Simulation summary

Task: estimate the DFT-r2SCAN result for monoclinic NiCuIn2 [C2/m].
Answer: energy of formation -0.16 eV/atom

Task: estimate the DFT-PBE result for tetragonal Sm4Mn3Sb8 [I-42m].
Answer: energy of formation -0.62 eV/atom

Q: What does DFT-r2SCAN give for tetragonal Ca2ZrTiO6 [I4/m]?
A: The energy of formation is -3.47 eV/atom.

Q: What does DFT-PBEsol give for orthorhombic SnSi2CGe2 [Imm2] (remark: doubtful: it includes the strain energy of another functional's geometry)?
A: The energy of formation is 0.19 eV/atom.

Q: What does r²SCAN+rVV10 give for orthorhombic HfGeTa2O8 [Pmm2]?
A: The energy of formation is -2.74 eV/atom.

Task: estimate the DFT-r2SCAN result for monoclinic In5Al3P4As4 [Cm].
Answer: energy of formation -0.47 eV/atom

In experiments on InAs (F-43m), the formation enthalpy is -60 kJ/mol (298 K, thermochemical tables).
Task: estimate the PET-MAD-S 1.6 (machine-learned potential) result for rock-salt indium arsenide [Fm-3m].
Answer: energy of formation -0.14 eV/atom

Task: estimate the DFT-PBE result for orthorhombic MgZn2Te3 [Imm2] (remark: doubtful: it includes the strain energy of another functional's geometry).
Answer: energy of formation -0.59 eV/atom

Task: estimate the SevenNet-l3i5 (machine-learned potential) result for Pb2SnTiO6 [P4/mmm].
Answer: energy of formation -1.82 eV/atom

Task: estimate the rev-vdW-DF2 result for rhombohedral GeBiSbSe4 [R3m].
Answer: energy of formation -0.29 eV/atom

Q: What does SevenNet-0 (machine-learned potential) give for monoclinic GeHf2N4 [Pm]?
A: The energy of formation is -1.04 eV/atom.

Q: What does DFT-PBE give for monoclinic AuSn2Sb2 [C2/c]?
A: The energy of formation is 0.01 eV/atom.

Q: What does r²SCAN+rVV10 give for trigonal WSeTe [P-3m1] (remark: doubtful: it includes the strain energy of another functional's geometry)?
A: The energy of formation is -0.29 eV/atom.

Task: estimate the DFT-PBEsol result for cubic SrSbO3 [Pm-3m].
Answer: energy of formation -2.00 eV/atom

Q: What does AM05 give for trigonal PtCuAl2 [P-3m1]?
A: The energy of formation is -0.41 eV/atom.

Measurements on MgSe (NaCl type (B1), Fm-3m) find a formation enthalpy of -272 kJ/mol (298 K).
Q: What does DFT-PBEsol give for wurtzite magnesium selenide [P6_3mc]?
A: The energy of formation is -1.22 eV/atom.

Q: What does DFT-PBE give for orthorhombic K3NiSn4 [Pmmn]?
A: The energy of formation is -0.19 eV/atom.

Task: estimate the DFT (LDA) result for Mn6In2CN [P4/mmm] (remark: doubtful: it includes the strain energy of another functional's geometry).
Answer: energy of formation -0.16 eV/atom

Q: What does DFT-PBEsol give for tetragonal B3PSb2 [I-4m2]?
A: The energy of formation is 0.21 eV/atom.

Q: What does DFT-PBE give for orthorhombic MoSb2 [Pnnm]?
A: The energy of formation is 0.19 eV/atom.

Task: estimate the vdW-DF-C09 result for orthorhombic TaOS [Cmmm].
Answer: energy of formation -2.01 eV/atom

Task: estimate the WC result for trigonal ScAl3N4 [P3m1] (remark: doubtful: it includes the strain energy of another functional's geometry).
Answer: energy of formation -1.53 eV/atom

Task: estimate the PET-OMat-S (machine-learned potential) result for monoclinic Sc2InAl2N5 [C2/c].
Answer: energy of formation -1.12 eV/atom

Task: estimate the SevenNet-0 (machine-learned potential) result for orthorhombic B6N5P [Amm2] (remark: doubtful: it includes the strain energy of another functional's geometry).
Answer: energy of formation -0.81 eV/atom

Q: What does DFT-r2SCAN give for Ce2BaSnO6 [R3]?
A: The energy of formation is -2.97 eV/atom.

Task: estimate the DFT-PBE result for rhombohedral Pb2Si3C2Ge3 [R3m].
Answer: energy of formation 0.50 eV/atom

Q: What does MACE-MPA-0 (machine-learned potential) give for rhombohedral GePbC2 [R3m] (remark: doubtful: it relaxed to a cell whose proportions differ from the given one's by over 8%)?
A: The energy of formation is 0.82 eV/atom.

Task: estimate the DFT-PBEsol result for monoclinic SrZrC4 [C2/m].
Answer: energy of formation 0.02 eV/atom

Task: estimate the DFT-r2SCAN result for GeSiO4 [P21] (remark: doubtful: it includes the strain energy of another functional's geometry).
Answer: energy of formation -2.40 eV/atom

In experiments on Ba5Si3 (P4/ncc), the formation enthalpy is -339 kJ/mol (give or take 0.054, by Knudsen effusion).
Task: estimate the DFT-PBE result for tetragonal Ba5Si3 [I4/mcm].
Answer: energy of formation -0.33 eV/atom

As measured, CdSe (P63mc) has a formation enthalpy of -144 kJ/mol (at 298 K, from vapour pressures and emf measurements).
Q: What does DFT (LDA) give for wurtzite CdSe [P63mc]?
A: The energy of formation is -0.53 eV/atom.

Task: estimate the DFT-r2SCAN result for monoclinic Pt4GeSi [C2/m].
Answer: energy of formation -0.60 eV/atom